ordered ZrSi0.5Ge0.5 (C2/m) by PBEsol -> volume 18.1 Å³ per atom
Au4In7Sb (Amm2), 2 GPa by PBEsol -> volume 22.9 Å³ per atom
SrZnSn2O6 (R3) by PBE -> volume 13.8 Å³ per atom
GeTeO4 (Cmmm), 10 GPa by PET-MAD-S 1.6 (machine-learned potential) -> volume 11.4 Å³ per atom
Ba2TiSnO6 (P4/mmm), ε_biax = -3% in the (110) plane by PBEsol -> volume 12.9 Å³ per atom
MgO (Fm-3m) by revPBE+D3(BJ) -> volume 9.2 Å³ per atom; vs expt.: volume = 9.35 Å³/atom (300 K, diffraction)
ordered W0.5Mo0.5S2 (P-6m2), ε_biax = +3% in the (0001) plane by GFN1-xTB (tight binding) (remark: doubtful: it relaxed to a cell whose proportions differ from the given one's by over 8%) -> volume 18.2 Å³ per atom
ordered In0.5Al0.5N (P3m1), 3 GPa by r2SCAN -> volume 12.7 Å³ per atom
D03-ordered Fe3Al by PBE -> volume 11.8 Å³ per atom
ordered Cd0.5Zn0.5O (Cm), ε_biax = -1% in the (001) plane by PET-OMat-S+D3(BJ) (machine-learned potential) -> volume 14.1 Å³ per atom
Ti3Se2O4 (C2) by PET-OMat-S (machine-learned potential) -> volume 25.4 Å³ per atom
Fe9PtNi2 (P4/mmm) by PET-OMat-S (machine-learned potential) -> volume 12.1 Å³ per atom
GeScSbSe2Te2 (I-4m2) by r2SCAN -> volume 28.1 Å³ per atom
BaLaBiCl8 (C2) by MACE-MPA-0 (machine-learned potential) -> volume 27.1 Å³ per atom
body-centered cubic Nb by PBEsol -> volume 17.4 Å³ per atom; vs expt.: volume = 17.98 Å³/atom (diffraction)
ordered Hf0.75Zr0.25O2 (I-42m), [001] axis strained uniaxially by +2% by PET-MAD-S 1.6 (machine-learned potential) -> volume 11.3 Å³ per atom